Simulation summary

- B1 magnesium sulfide, uniaxial strain ε = -1.5% along [110]: GGA-PBEsol shear modulus (VRH average) 56.21 GPa, Hill-averaged Young's modulus 137.0 GPa, E(ε) − E(0) 1.708 meV/atom, uniaxial stress (tension positive) -2.079 GPa, ν (Hill average) 0.218
- zinc-blende BP in F-43m, -3% uniaxial strain along [111]: GGA-PBEsol shear modulus (VRH average) 169.1 GPa, Hill-averaged Young's modulus 388.8 GPa, E(ε) − E(0) 14.65 meV/atom, uniaxial stress (tension positive) -13.15 GPa, ν (Hill average) 0.149; vs experiment: unstrained BP (F-43m): shear modulus = 157 GPa (polycrystal, derived from nanoindentation modulus and X-ray bulk modulus), Young's modulus = 362 GPa (polycrystal, nanoindentation), Poisson's ratio = 0.19
- SiGe in No. 164: GGA-PBEsol shear modulus (VRH average) 53.03 GPa, Hill-averaged Young's modulus 130.6 GPa, single-crystal elastic constant C11 159.3 GPa, single-crystal elastic constant C12 49.93 GPa, single-crystal elastic constant C13 31.53 GPa, single-crystal elastic constant C33 185.4 GPa
- GaAl3As4 in R3m: GGA-PBEsol shear modulus (VRH average) 40.31 GPa, Hill-averaged Young's modulus 101.8 GPa, single-crystal elastic constant C11 133.1 GPa, single-crystal elastic constant C12 44.95 GPa, single-crystal elastic constant C13 36.76 GPa